Calculated properties

Within DD-r2SCANH with spin-orbit coupling, monoclinic Ba1 Cu7 K3 S6 [C2/m, no. 12] is found to have a calculated electronic band gap of 1.21 eV.

Within r2SCAN meta-GGA, cubic Cs1 F6 Mg2 Rb1 [Fm3̄m, no. 225] is found to have a ρ of 4.51 g/cm3, a signed distance to the hull of all other phases (positive above) of 34 meV per atom and a cohesive energy E_c of 4.49 eV/atom.

scheelite LuLF was studied in r2SCAN+U, where its ρ equals 6.24 g/cm3 and its signed distance to the hull of all other phases (positive above) equals -23 meV per atom. In the lab, it shows a density of 6.186 g/cm³ (scheelite, 300 K).

cubic Ca2 Se4 Si1 [Fd3̄m, no. 227] was studied in r2SCAN+rVV10, where its V/N equals 25.7 A^3/atom.

LaCrO3 [R-3c] was studied in r2SCAN+U, where its ρ equals 6.75 g/cm3 and its signed distance to the hull of all other phases (positive above) equals -126 meV per atom. When LaCrO3 (Pnma) is measured, the density is 6770 kg/m³ (298 K, theoretical density from lattice constants).

Within r2SCAN0, rhombohedral Cl6 Fr2 K1 La1 [R3̄, no. 148] is found to have a calculated electronic band gap of 7.40 eV.

monoclinic Fe1 Mn3 Sb4 [C2/m, no. 12] was studied in r2SCAN meta-GGA, where its ρ equals 7.01 g/cm3, its signed distance to the hull of all other phases (positive above) equals 40 meV per atom, its cohesive energy E_c equals 3.20 eV/atom and its D(E_F) equals 0.41 per eV per atom.

Within r2SCAN+U+rVV10, ZnMnCl4 [Fdd2] is found to have a formation energy from the elements of -1.45 eV/atom.

orthorhombic Fe4 La3 O12 [Pmm2, no. 25] was studied in r2SCAN+U, where its V/N equals 12.0 A^3/atom.

Within r2SCAN+U linear response, Monte Carlo, triclinic F5 Fe1 Pd1 [P1̄, no. 2] (transition: Curie) is found to have a Curie temperature from linear-response exchange parameters of 329 K.

Within r2SCAN meta-GGA, rhombohedral Cl1 Li3 S1 [R3m, no. 160] is found to have a net spin moment of 0.00 μ_B/atom.

rhombohedral Br8 Cd1 Sr3 [R3̄m, no. 166] was studied in a fit to the RPA's screening (on r2SCAN's bands), where its inverse screening length μ equals 1.20 Å⁻¹.

Within GGA-PBE, tetragonal Bi2 Cs2 Pd1 [P4/mmm, no. 123] is found to have a ρ of 5.53 g/cm3, a signed distance to the hull of all other phases (positive above) of 119 meV per atom, a cohesive energy E_c of 2.33 eV/atom and a D(E_F) of 0.64 per eV per atom.

Within r2SCAN meta-GGA, orthorhombic Ge1 Mo1 Sb1 [Pmmn, no. 59] is found to have a largest local moment of 0.55 μB, a saturation magnetic polarisation J_s of 0.00 T, a modulus of the electron spin polarization P(E_F) of 0.0 % and a FM stabilisation energy against the most favourable competing order of -14 meV per magnetic atom.

hexagonal Cu1 Pt2 Th1 [P6₃/mmc, no. 194] was studied in r2SCAN meta-GGA, where its net spin moment equals 0.00 μ_B/atom.

Within HSE06 hybrid DFT, Ba2ScRuO6 [Fm-3m] is found to have a ρ of 6.44 g/cm3.

Within r2SCAN+U, CuCoF6 [P-31c] is found to have a net spin moment of 0.25 μ_B/atom.

KGeIO6 [P312] was studied in r2SCAN meta-GGA, where its ρ equals 4.20 g/cm3, its signed distance to the hull of all other phases (positive above) equals 6 meV per atom and its cohesive energy E_c equals 3.71 eV/atom.

tetragonal Ba1 Ge1 Ir2 Sn1 [P4/nmm, no. 129] was studied in r2SCAN meta-GGA, where its V/N equals 22.7 A^3/atom.

Within HSE06 hybrid DFT, PtO2 [R-3m] is found to have a calculated electronic band gap of 3.05 eV. As measured, PtO2 (P-3m1) has a band gap of 1.3 eV (film, optical).

tetragonal F5 Sr1 Tl1 [P4/mmm, no. 123] was studied in optB86b-vdW, where its net spin moment equals 0.00 μ_B/atom.

Within r2SCAN meta-GGA, orthorhombic B2 Ca1 Co2 Ru1 [Cmmm, no. 65] is found to have a V/N of 11.5 A^3/atom.

Within PBEsol+U+V (U and V by linear response), cubic cobalt monoxide [Fm3̄m, no. 225] (element: Co) is found to have a band gap calculated with PBEsol+U+V of 2.73 eV.

defect chalcopyrite cadmium aluminum selenide [I4̄, no. 82] was studied in DD-RSH-CAM with spin-orbit coupling, where its calculated excess of the smallest direct bandgap over the fundamental bandgap at the DD-RSH-CAM level equals 0.00 eV.